{"formula": "Pb4SO7", "sg": "R3", "xc": "r²SCAN", "calculated electronic band gap [eV]": 0.0}
{"formula": "indium monoselenide", "case": "freestanding sheet", "xc": "HSE06@PBE", "calculated electronic band gap [eV]": 2.2}
{"formula": "GaBiAg2Se4", "sg": "P-1", "case": "C2/m order", "xc": "HSE", "remark": "doubtful: the cells may differ in a second way, such as a distortion that only some of them made, so their differences needn't come from the stated change", "calculated electronic band gap [eV]": 0.0}
{"formula": "Nb2MoAl", "sg": "Pm-3m", "xc": "HSE", "calculated electronic band gap [eV]": 0.0}
{"formula": "RuMn5", "sg": "Amm2", "xc": "vdW-DF2", "calculated electronic band gap [eV]": 0.0}
{"formula": "ordered TaW0.25Mo0.75", "sg": "Pmmm", "xc": "r²SCAN", "calculated electronic band gap [eV]": 0.0}
{"formula": "BiScPb2O6", "sg": "R-3", "xc": "DFT-LDA", "calculated electronic band gap [eV]": 1.4}
{"formula": "Ga4P3F3", "sg": "Cm", "xc": "GGA-PBEsol", "calculated electronic band gap [eV]": 1.9}
{"formula": "ordered Nb3Al0.5In0.5", "sg": "Pm-3", "xc": "SCAN", "calculated electronic band gap [eV]": 0.0}
{"formula": "Al4CoRhPt2", "sg": "Cmmm", "xc": "HSE", "calculated electronic band gap [eV]": 0.0}
{"formula": "Sn3Cu2In2", "sg": "I4/mmm", "xc": "r²SCAN", "calculated electronic band gap [eV]": 0.0}
{"formula": "Fe2ZrGe", "sg": "Fm-3m", "xc": "M06-SX", "calculated electronic band gap [eV]": 2.4}
{"formula": "CO2", "sg": "P42/mnm", "case": "at 0.5 GPa", "xc": "r²SCAN+D3(BJ)", "calculated electronic band gap [eV]": 7.3}
{"formula": "chalcopyrite CuBSe2", "sg": "I-42d", "case": "+0.5% biaxial strain in the (100) plane", "xc": "HSE", "calculated electronic band gap [eV]": 2.5}
{"formula": "Al3InSb2As2", "sg": "R3m", "case": "-1.5% biaxial strain in the (0001) plane", "xc": "r²SCANh", "calculated electronic band gap [eV]": 0.6}
{"formula": "Ga4NiCo2Ir", "sg": "R-3m", "xc": "GGA-PBEsol", "calculated electronic band gap [eV]": 0.0}
{"formula": "Gd2BaTe3", "sg": "C2/m", "xc": "HISS", "calculated electronic band gap [eV]": 0.0}
{"formula": "InAlPAs", "sg": "P3m1", "xc": "HSE", "calculated electronic band gap [eV]": 1.9}
{"formula": "BaSrHf2O6", "sg": "P4/mmm", "xc": "HSE06@PBE", "calculated electronic band gap [eV]": 5.4}
{"formula": "BiInSb2S3Te3", "sg": "Pm", "xc": "r²SCAN", "calculated electronic band gap [eV]": 0.4}
{"formula": "Al4NiCoRh2", "sg": "P4mm", "xc": "HSE12", "calculated electronic band gap [eV]": 0.0}
{"formula": "Ni4PdTi", "sg": "F-43m", "xc": "vdW-DF2", "calculated electronic band gap [eV]": 0.0}
{"formula": "silver chromium thiophosphate", "sg": "P2/c", "case": "+1.2% uniaxial strain along [001]", "xc": "PBEsol+DMFT", "remark": "not the ground state", "calculated electronic band gap [eV]": 1.1, "experiment": "unstrained AgCrP2S6 (P2/c): optical gap = 1.32 eV (300 K, absorption onset from transmission and reflection)"}
{"formula": "AlBiSe", "sg": "Pnma", "xc": "GW (G0W0@HSE06)", "calculated electronic band gap [eV]": 1.3}